Calculated properties

Cd<sub>3</sub>Se<sub>2</sub>Te (space group P3m1, no. 156)
functional: DFT-r2SCAN
lattice parameter a: 4.438 Å
length of lattice vector c: 10.87 Å

K3SbS4 (space group Cmc21)
functional: DFT-PBE
lattice parameter a: 10.88 Å
unit cell dimension b: 11.53 Å
length of lattice vector c: 7.809 Å
calculated density: 2.492 g/cc
average nearest-neighbor distance ⟨d<sub>NN</sub>⟩: 2.685 Å
mean interatomic distance between antimony and its 4 nearest neighbouring atoms: 2.368 Å
lab value: a = 10.712, b = 11.289, c = 7.705 Å (diffraction, on the paper's own axes)

VSnS2Se2 (space group C2/m)
functional: PBE+D3(BJ)
lattice parameter a: 12.71 Å
unit cell dimension b: 3.490 Å
length of lattice vector c: 6.484 Å
calculated density: 5.094 g/cc
average nearest-neighbor distance ⟨d<sub>NN</sub>⟩: 2.472 Å
conventional-cell β: 117.4 deg

AlB<sub>2</sub>N<sub>2</sub>P (space group Imm2, no. 44)
functional: DFT-PBEsol
lattice parameter a: 2.558 Å
unit cell dimension b: 4.218 Å
length of lattice vector c: 14.54 Å
calculated density: 2.277 g/cc
average nearest-neighbor distance ⟨d<sub>NN</sub>⟩: 1.601 Å
separation of the closest pair of atoms: 1.448 Å

GaAl3PAs3 (space group Pm)
functional: DFT-r2SCAN
lattice parameter a: 6.527 Å
unit cell dimension b: 3.968 Å
length of lattice vector c: 6.868 Å
calculated density: 3.794 g/cc
average nearest-neighbor distance ⟨d<sub>NN</sub>⟩: 2.414 Å
conventional-cell β: 90.02 deg

BBeZr, film with its surfaces parallel to the (11-20) planes, ca. 8 Å thick, in the ordered crystal's own setting
functional: DFT-PBEsol
lattice parameter a: 3.455 Å
unit cell dimension b: 5.877 Å
average nearest-neighbor distance ⟨d<sub>NN</sub>⟩: 2.082 Å
distance between the outermost atomic planes: 6.769 Å

orthorhombic MgSiN2 (space group Pna21), S substituting for N (site 1 of 2), 1 in 16
functional: DFT-PBEsol
lattice parameter a: 5.404 Å
unit cell dimension b: 6.521 Å
length of lattice vector c: 5.059 Å
average nearest-neighbor distance at the 2-coordinate dopant site: 2.236 Å
volumetric strain based on volume per atom: 4.561 %

Cu<sub>2</sub>GeSe<sub>3</sub> (space group Cc, no. 9)
functional: DFT-r2SCAN
lattice parameter a: 6.784 Å
unit cell dimension b: 11.82 Å
length of lattice vector c: 6.827 Å
lab value: a = 6.77, b = 11.862, c = 6.771 Å (single crystal, 293 K, single-crystal X-ray diffraction, on the paper's own axes)

Al<sub>3</sub>As<sub>5</sub>Ga<sub>2</sub> (space group Cm, no. 8)
functional: DFT-r2SCAN
lattice parameter a: 6.951 Å
unit cell dimension b: 4.013 Å
length of lattice vector c: 16.54 Å

pyrite PdSe<sub>2</sub>
functional: DFT-PBEsol
lattice parameter a: 6.155 Å

WMoS2Te2 (space group P3m1), As substituting for Te (site 1 of 4), 1 in 12
functional: PBE+D3(BJ)
lattice parameter a: 3.304 Å
length of lattice vector c: 25.61 Å
average nearest-neighbor distance at the 3-coordinate dopant site: 2.569 Å
volumetric strain based on volume per atom: -1.373 %

Co<sub>3</sub>Fe<sub>2</sub> (space group I4/mmm, no. 139), substitutional zinc impurity at the iron site (Zn<sub>Fe</sub>), with 25% zinc
functional: DFT-PBE
lattice parameter a: 2.831 Å
length of lattice vector c: 14.31 Å
average nearest-neighbor distance at the 8-coordinate dopant site: 2.488 Å
volumetric strain based on volume per atom: 0.888 %

Ge<sub>5</sub>Sn<sub>3</sub> (space group P3m1, no. 156), substitutional indium impurity at the tin site (In<sub>Sn</sub>) (site 1 of 3), 1 of 12 replaced
functional: DFT-PBEsol
lattice parameter a: 4.236 Å
length of lattice vector c: 13.93 Å
average nearest-neighbor distance at the 4-coordinate dopant site: 2.594 Å
volumetric strain based on volume per atom: -0.249 %

Nb<sub>2</sub>O<sub>5</sub> (space group Pbam, no. 55)
functional: DFT-PBEsol
lattice parameter a: 5.652 Å
unit cell dimension b: 12.02 Å
length of lattice vector c: 3.543 Å

Ga<sub>2</sub>SSe (space group R3m, no. 160)
functional: PBE+D3(BJ)
lattice parameter a: 3.704 Å
length of lattice vector c: 23.43 Å
calculated density: 4.482 g/cc
average nearest-neighbor distance ⟨d<sub>NN</sub>⟩: 2.419 Å
avg. interlayer spacing: 7.811 Å

CNbTa (space group P3m1, no. 156)
functional: DFT-PBEsol
lattice parameter a: 3.102 Å
length of lattice vector c: 4.933 Å
calculated density: 11.55 g/cc
average nearest-neighbor distance ⟨d<sub>NN</sub>⟩: 2.178 Å
separation of the closest pair of atoms: 2.177 Å

GaIn<sub>5</sub>P<sub>6</sub> (space group P3m1, no. 156)
functional: DFT-PBE
lattice parameter a: 4.163 Å
length of lattice vector c: 20.40 Å

BrIKRb (space group P4/mmm, no. 123), substitutional barium impurity at the rubidium site (Ba<sub>Rb</sub>), with 12.5% barium
functional: DFT-PBE
lattice parameter a: 5.022 Å
length of lattice vector c: 7.241 Å
average nearest-neighbor distance at the 6-coordinate dopant site: 3.368 Å
volumetric strain based on volume per atom: 1.885 %

PdPtSi (space group I-4m2, no. 119)
functional: DFT-r2SCAN
lattice parameter a: 4.056 Å
length of lattice vector c: 5.612 Å

Al<sub>11</sub>Mn<sub>4</sub> (space group P-1, no. 2)
functional: DFT-PBEsol
lattice parameter a: 4.985 Å
unit cell dimension b: 5.002 Å
length of lattice vector c: 8.695 Å
lab value: a = 5.088, b = 8.844, c = 5.056 Å (single crystal, 295 K, single-crystal XRD, on the paper's own axes)

CN<sub>3</sub>Ta<sub>2</sub>W<sub>2</sub> (space group P3m1, no. 156), substitutional selenium impurity at the nitrogen site (Se<sub>N</sub>) (next to 6 W), 1 of 12 replaced
functional: DFT-PBEsol
lattice parameter a: 2.946 Å
length of lattice vector c: 11.55 Å
average nearest-neighbor distance at the 6-coordinate dopant site: 2.378 Å
volumetric strain based on volume per atom: 3.977 %

Mg5ZnO6 (space group Amm2), Na substituting for Mg (site 3 of 5), 1 in 20
functional: DFT-PBEsol
lattice parameter a: 4.214 Å
unit cell dimension b: 3.507 Å
length of lattice vector c: 18.19 Å
average nearest-neighbor distance at the 5-coordinate dopant site: 2.210 Å
volumetric strain based on volume per atom: 0.751 %

GeS<sub>4</sub>Sn (space group P3m1, no. 156)
functional: r2SCAN+D3(BJ)
lattice parameter a: 3.535 Å
length of lattice vector c: 11.82 Å

M'-YTaO4 (space group P2/c)
functional: DFT-PBE
lattice parameter a: 5.144 Å
unit cell dimension b: 5.535 Å
length of lattice vector c: 5.326 Å
lab value: a = 5.109, c = 5.296 Å (powder, synchrotron X-ray diffraction, on the paper's own axes)

AsGa<sub>2</sub>P (space group P3m1, no. 156), substitutional cadmium impurity at the gallium site (Cd<sub>Ga</sub>) (site 1 of 6), 1 of 18 replaced
functional: DFT-PBEsol
lattice parameter a: 3.910 Å
length of lattice vector c: 19.53 Å
average nearest-neighbor distance at the 4-coordinate dopant site: 2.556 Å
volumetric strain based on volume per atom: 0.940 %

beta-AlGaO<sub>3</sub>
functional: DFT-PBEsol
lattice parameter a: 12.02 Å
unit cell dimension b: 2.963 Å
length of lattice vector c: 5.728 Å
conventional-cell β: 104.2 deg

MoN<sub>4</sub>NbTi<sub>2</sub> (space group P-3m1, no. 164), substitutional antimony impurity at the molybdenum site (Sb<sub>Mo</sub>), 1 of 4 replaced
functional: DFT-r2SCAN
lattice parameter a: 2.914 Å
length of lattice vector c: 11.25 Å
average nearest-neighbor distance at the 6-coordinate dopant site: 2.356 Å
volumetric strain based on volume per atom: 2.472 %

CdSe<sub>2</sub>Zn (space group P3m1, no. 156), substitutional chlorine impurity at the selenium site (Cl<sub>Se</sub>) (next to 1 Cd and 3 Zn), with 12.5% chlorine
functional: DFT-PBEsol
lattice parameter a: 4.175 Å
length of lattice vector c: 6.826 Å
average nearest-neighbor distance at the 4-coordinate dopant site: 2.650 Å
volumetric strain based on volume per atom: 2.608 %

CGeSn<sub>2</sub> (space group P-4m2, no. 115), substitutional aluminum impurity at the tin site (Al<sub>Sn</sub>), 1 of 16 replaced
functional: DFT-r2SCAN
lattice parameter a: 3.884 Å
length of lattice vector c: 5.699 Å
average nearest-neighbor distance at the 4-coordinate dopant site: 2.279 Å
volumetric strain based on volume per atom: -1.787 %

CsVF4 (space group P-62m)
functional: DFT-PBEsol
lattice parameter a: 9.605 Å
length of lattice vector c: 3.893 Å
calculated density: 4.162 g/cc
average nearest-neighbor distance ⟨d<sub>NN</sub>⟩: 2.108 Å
mean interatomic distance between vanadium and its 6 nearest neighbouring atoms: 1.926 Å

O<sub>2</sub>Ru (space group P4<sub>2</sub>/mnm, no. 136), substitutional nitrogen impurity at the oxygen site (N<sub>O</sub>), 1 of 16 replaced
functional: DFT-PBEsol
lattice parameter a: 4.498 Å
length of lattice vector c: 3.061 Å
average nearest-neighbor distance at the 3-coordinate dopant site: 1.886 Å
volumetric strain based on volume per atom: 0.344 %

S<sub>3</sub>SeSn<sub>2</sub> (space group P3m1, no. 156)
functional: PBE+D3(BJ)
lattice parameter a: 3.710 Å
length of lattice vector c: 23.44 Å